First-principles data

We ran HISS on a (001)-oriented surface of lutetium vanadate (LuVO4) [P2/c] (7.6 Å thick) and found that its calculated band gap is 4.67 eV. When bulk LuVO4 (I41/amd) is measured, the band gap is 3.76 eV (optical absorption).
We ran OFR2 on the cerium aluminum germanide CeAl2Ge2 [P-3m1] and found that its net moment is 0.21 μB/atom.
When the Ti-Ni-Zn compound TiNi3Zn2 [P-3m1] is calculated with DFT (r2SCAN), the density of states within about 0.4 eV of the Fermi level is 0.662 states/eV per atom.
When a (110)-oriented surface of vanadium chromium iron silicide VCrFeSi [F-43m] (8.0 Å thick) is calculated with rMS-RPBEl (remark: doubtful: it includes the strain energy of another functional's geometry), the surface energy is 2.45 J/m2.
When a substitutional Zn impurity at the Cu site (6-fold site) in lanthanum copper oxide LaCu7O12 [Im-3] (1 out of 14) is calculated with HSE12s (remark: doubtful: the cells may be in different spin or electronic states, so their differences needn't come from the stated change), the density of states within about 0.4 eV of the Fermi level is 0.149 states/eV per atom.
We ran r²SCAN+D3(BJ) on a two-dimensional crystal of indium gallium selenide InGaSe2 [C2/m] (2-layer-thick film) and found that its mean electron mass is 0.16 m_e.
When a (110)-oriented surface of Ba-Pt compound Ba2Pt3 [Cmce] (7.3 Å thick) is calculated with DFT-PBEsol, the surface energy is 1.04 J/m2.
When the tantalum niobium silicide TaNbSi [Fmmm] is calculated with DFT (r2SCAN), the energy of formation is -0.62 eV/atom.
When a neutral C vacancy (next to 2 Si and 2 Ta) in TaSiC2 [P-4m2] (supercell size: 32 atoms) is calculated with r²SCAN-L, the density of states within about 0.4 eV of the Fermi level is 0.326 states/eV per atom.
We ran hybrid DFT (HSE06) on a (110)-oriented surface of Ta-Ni-Al compound TaNiAl2 [P4/mmm] (10.0 Å thick) (remark: doubtful: it includes the strain energy of another functional's geometry) and found that its surface energy is 2.06 J/m2.
When the (101) surface of Nb4Ir5Zn [P4/mmm] (8.5 Å film) is calculated with r²SCAN+SOC, the density of states within about 0.2 eV of the Fermi level is 0.874 states/eV per atom.
When the Ta-Ag-Pt compound TaAg2Pt2 [Cm] is calculated with SevenNet-0 (machine-learned potential), the volume is 16.6 Å³/atom.
When neutral interstitial Ba in barium silicide (BaSi2) [P6/mmm] (supercell size: 36 atoms) is calculated with DFT-PBEsol, the density of states within about 0.4 eV of the Fermi level is 0.485 states/eV per atom.
When N substituting for C (site 2 of 3) in Zr4Ta2C5 [C2/m] (1 in 15) is calculated with hybrid DFT (HSE06), the density of states within about 0.4 eV of the Fermi level is 0.237 states/eV per atom.
When a substitutional C impurity at the N site (site 3 of 8) in indium gallium aluminum nitride InGa4Al3N8 [Pm] (1 out of 16) is calculated with MS-PBEl (remark: doubtful: it includes the strain energy of another functional's geometry), the substitution energy is 3.58 eV.
We ran DFT (r2SCAN) on monoclinic AlNbO4 [C2/m] (remark: doubtful) and found that its hole mass (harmonic mean over directions) is 2.931 m_e.
When the (110) surface of Ca2Ge3O8 [C2/m] (15.4 Å film) is calculated with hybrid DFT (HSE06), the calculated smallest direct gap is 4.896 eV.
When a (001)-oriented surface of Co-Ni-Al compound Co2Ni3Al2 [C2/m] (11.2 Å thick) is calculated with hybrid DFT (HSE06) (remark: doubtful: the run may have ended in a false, metastable or unconverged electronic or spin state), the density of states within about 0.2 eV of the Fermi level is 0.292 states/eV per atom, the spin polarisation near the Fermi level is -1.51 % and the largest spin moment on one atom is 2.089 μB.
When a substitutional Lu impurity at the Y site in delafossite YCuO2 [R-3m] (1 out of 7) is calculated with SCAN (remark: doubtful: it includes the strain energy of another functional's geometry), the substitution energy is 0.26 eV.
We ran DFT (r2SCAN) on the (100) surface of HgSe [Pmn21] (9.8 Å film) and found that its surface energy is 0.03 J/m2.
When CuGa2AsSe2 [Cmc21] is calculated with DFT-PBEsol (remark: without LO-TO splitting), the top optical phonon is 273 cm-1.
When a (001) slab of calcium magnesium fluoride CaMgF4 (thickness t ≈ 8 Å (ordered-cell indices), Cl substitution at the outermost F sites) is calculated with DFT-PBEsol, the calculated smallest direct gap is 5.073 eV.
We ran DFT-PBEsol on LaPd2Al3 [P6/mmm] and found that its density of states within about 0.4 eV of the Fermi level is 0.488 states/eV per atom.
When a substitutional Pb impurity at the Al site in Ta4AlC3 MAX phase (25% Pb doping) is calculated with DFT (r2SCAN), the density of states within about 0.4 eV of the Fermi level is 0.315 states/eV per atom.
We ran DFT-PBEsol on the (100) surface of Ag2Te2Se [C2/m] (13.8 Å film) and found that its surface energy is 0.40 J/m2.
We ran hybrid DFT (HSE06) on neutral interstitial Fr in francium tin bromide FrSnBr3 [Pm-3m] (35 atoms per supercell, pure elements as reference) (remark: doubtful: it includes the strain energy of another functional's geometry) and found that its defect formation energy is 0.51 eV.
When C substituting for O in CdIn2O4 [I41/amd] (1 in 16) is calculated with DFT (r2SCAN), the lattice constant a is 6.549 Å, the lattice constant c is 9.265 Å, the mean distance from the doped site to its 4 nearest neighbours is 2.289 Å and the change in volume per atom is 1.246 %.
When the Co-Pt-Pd compound Co2PtPd [P4/mmm] is calculated with DFT-PBEsol, the density of states within about 0.2 eV of the Fermi level is 1.157 states/eV per atom, the spin polarisation near the Fermi level is -70.20 %, the shear modulus (Hill average) is 115.1 GPa, the Young's modulus (Hill average) is 296.3 GPa, the elastic constant C11 is 439.8 GPa and the elastic constant C12 is 102.4 GPa.
When Al substituting for Sb in Ti7Nb3Ga3Sb3 [P-62m] (1 in 6) is calculated with DFT-PBEsol, the density of states within about 0.4 eV of the Fermi level is 0.852 states/eV per atom.
We ran rVV10 on a substitutional As impurity at the Se site (6-fold site) in Sb2Se2Te [R3m] (1 out of 14) and found that its calculated widest gap near the Fermi level is 0.267 eV and its calculated gap between filled and empty levels is 0.000 eV.
When neutral interstitial Na in cesium sodium lead bromide CsNaPb2Br6 [R3] (supercell size: 30 atoms) is calculated with DD-PBE0, the calculated gap between filled and empty levels is 0.000 eV.
We ran mBEEF on a (110)-oriented surface of Ta-Au compound Ta3Au [P4/mmm] (7.1 Å thick) and found that its surface energy is 2.17 J/m2.